{"compound": "RaSb2O6", "space_group": "P-31m", "system": "under biaxial strain of -1.5% in the (0001) plane", "method": "r2SCAN", "average volume per atom [Å³/atom]": 16}
{"compound": "CdO (cadmium oxide)", "space_group": "Fm-3m", "system": "under biaxial strain of -1% in the (001) plane", "method": "LDA", "average volume per atom [Å³/atom]": 13, "lab value": "unstrained CdO (Fm-3m): volume = 12.95 Å³/atom (diffraction)"}
{"compound": "Cd4HgSe2Te3", "space_group": "R3m", "system": "at 4 GPa", "method": "HSE06", "average volume per atom [Å³/atom]": 30}
{"compound": "Ge2HgS2Te", "space_group": "P-3m1", "system": "at 3 GPa", "method": "r2SCAN", "average volume per atom [Å³/atom]": 21}
{"compound": "Sc2Ni2Zn", "space_group": "Immm", "method": "PET-OMAD-S (machine-learned potential)", "average volume per atom [Å³/atom]": 15}
{"compound": "Sc2S2Se", "space_group": "R-3m", "method": "HSE06+D3(BJ)", "average volume per atom [Å³/atom]": 21}
{"compound": "zinc-blende mercury telluride", "system": "under biaxial strain of -3% in the (110) plane", "method": "r2SCAN-L", "average volume per atom [Å³/atom]": 35, "lab value": "unstrained HgTe (F-43m): volume = 34.01 Å³/atom (diffraction)"}
{"compound": "MgLa2CrO6", "space_group": "R-3", "system": "under biaxial strain of +1.6% in the (0001) plane", "method": "r2SCAN", "average volume per atom [Å³/atom]": 12}
{"compound": "Nd2FeCrO6", "space_group": "P4/mmm", "method": "PET-OMat-S (machine-learned potential)", "average volume per atom [Å³/atom]": 12}
{"compound": "Cs2RuCl5Br", "space_group": "I4mm", "system": "+0.75% [100] uniaxial strain", "method": "PET-OMat-S (machine-learned potential)", "average volume per atom [Å³/atom]": 33}
{"compound": "hexagonal ε-niobium nitride", "method": "r2SCAN", "average volume per atom [Å³/atom]": 11, "lab value": "NbN (Fm-3m): volume = 10.52 Å³/atom (diffraction)"}
{"compound": "Mg6InAl", "space_group": "P4/mmm", "method": "r2SCAN", "average volume per atom [Å³/atom]": 21}